DFT results

tetragonal Tl2TeBr6 (P4/mnc, No. 128)
functional: r2SCAN-L
cell parameter a: 7.416 Å
c-axis lattice parameter: 11.122 Å
measured: a = 7.468 Å (X-ray powder diffraction)

titanite-type CaSi2O5 (C2/c, No. 15)
functional: r2SCAN+D4
elastic stiffness constant C33: 387 GPa
elastic stiffness constant C44: 26.6 GPa
elastic stiffness constant C66: 97.8 GPa

antifluorite potassium sulfide
functional: revPBE
calculated minimum direct energy gap: 2.55 eV

cubic barium hexaboride (BaB6) (Pm-3m, No. 221)
functional: BEEF-vdW
cell parameter a: 4.273 Å
measured: a = 4.289 Å (cubic)

Sr2SnSe5 (P21212)
functional: DFT-PBE
formation energy per atom: -1.2 eV per atom

Sb2O5 (C2/c)
functional: PET-OMATPES (a learned potential that was trained on r2SCAN), at its own relaxed structure and not DFT's
formation energy per atom: -1.4 eV per atom
measured: formation enthalpy -232 kcal/mol (298 K)

gamma′-Ni3Al (Pm-3m)
functional: DFT (LDA)
formation energy per atom: -0.5 eV per atom
measured: formation enthalpy -150.8 kJ/mol, or -0.3907 eV/atom (298 K)

CuAu-I-type platinum manganese
functional: vdW-DF3-opt2
remark: in its own antiferromagnetic order
net magnetic moment μ: 0.0 μB per atom

rhombohedral nickel subsulfide
functional: r2SCAN+D3
cell parameter a: 5.648 Å
c-axis lattice parameter: 7.020 Å
measured: a = 5.746, c = 7.134 Å (heazelwoodite, rhombohedral)

monoclinic tungsten dioxide
functional: r2SCAN, corrected for spin-orbit coupling
formation energy per atom: -2.1 eV per atom
measured: formation enthalpy -1.97 eV/atom (298 K)

cubic lutetium oxide (Lu2O3) (Ia-3, No. 206)
functional: B3LYP
calculated minimum direct energy gap: 5.63 eV
measured: band gap 5.5 eV (optical edge)

monoclinic bismuth iron molybdate
functional: hybrid DFT (HSE06)
calculated energy band gap: 3.6 eV

cesium silver indium chloride double perovskite (Fm-3m, No. 225)
functional: SCAN
cell parameter a: 10.477 Å
measured: a = 10.47 Å (cubic double perovskite (elpasolite), 300 K, powder XRD)

hexagonal lanthanum oxide (P-3m1, No. 164)
functional: PBEsol, at 300 K with vibrations, on the crystal relaxed again in that
volume per atom: 16 Å^3/atom
measured: La2O3 (Ia-3): volume 18.62 Å³/atom (diffraction)

helvite (Be3Mn4Si3O12S)
functional: r2SCAN+U
formation energy per atom: -2.7 eV per atom

B2 cesium auride
functional: PBE0
cell parameter a: 4.373 Å
measured: a = 4.263 Å (X-ray diffraction)